When unstrained MnSe (NaCl type, Fm-3m) is measured, the band gap is 2.5 eV. MnSe (manganese selenide) [No. 36] (+2% uniaxial strain along [010]) was studied in GGA-PBEsol, where its calculated E_gap equals 1.3 eV.
Within GGA-PBE, ZrSi3O8 [P2/m] is found to have a transverse acoustic velocity vT in polycrystalline form of 5.787 km s⁻¹ and a Debye temperature derived from elastic moduli of 911.2 K.
Mg1 O2 Zn1 [No. 160] (-2.25% biaxial strain in the (10-10) plane, other dimensions held) was studied in r²SCAN (remark: doubtful), where its hole effective mass mh* harmonically averaged over directions equals 0.855 m0.
As measured, unstrained MnP (Pnma) has a band gap of 0 eV (a metal, no gap). Within GGA-PBE, MnP (manganese phosphide) [No. 194] (on the lattice of MnAs) is found to have a calculated E_gap of 0.0 eV.
Within PET-OMat-S (machine-learned potential), Heusler MgPd₂In is found to have an atomic volume of 17 Å^3/atom.
TlCaBr3 [Pm-3m] was studied in DFT-LDA, where its effective mass of electrons equals 0.46 m0.
Within PET-OMat-S (machine-learned potential), As1 Cu1 Ni1 Sb1 [No. 156] is found to have an atomic volume of 17 Å^3/atom.
Within PET-OMat-S (machine-learned potential), Co4 Ir2 Ta1 W1 [No. 38] is found to have a bulk modulus of 268 GPa.
La2 O6 Sc1 Ti1 [No. 148] was studied in GGA-PBEsol, where its DOS at the Fermi level equals 0.251 states/eV per atom, its near-EF spin polarization equals 96.63 % and its largest atomic spin magnetic moment equals 0.639 Bohr magnetons.
Cd1 S2 Zn1 [No. 160] was studied in GGA-PBE, where its atomic volume equals 23 Å^3/atom.
Ge2 Mg1 Sb4 Sn1 [No. 8] (-1.5% uniaxial strain along [010]) was studied in GGA-PBE, where its atomic volume equals 27 Å^3/atom.
Within HSE06@PBE, Sr₂NH (strontium nitride hydride) [No. 166] (on the lattice of Sr2NF) is found to have a calculated minimum vertical band gap of 2.899 eV.
H1 O3 Ta1 [No. 167] was studied in r²SCAN, where its formation energy per atom equals -2.2 eV atom⁻¹.
Within DFT-LDA, TaSi3Ge4 [P-43m] is found to have a bulk modulus of 82 GPa.
Within PET-OMAD-S (machine-learned potential), Si8 Ti5 Zr3 [No. 25] (at 6 GPa) (remark: doubtful: it relaxed to a cell whose proportions differ from the given one's by over 8%) is found to have an atomic volume of 15 Å^3/atom.
Cs1 La1 S2 [No. 166] (+3% biaxial strain in the (0001) plane) was studied in HSE06@PBE, where its calculated minimum vertical band gap equals 3.531 eV.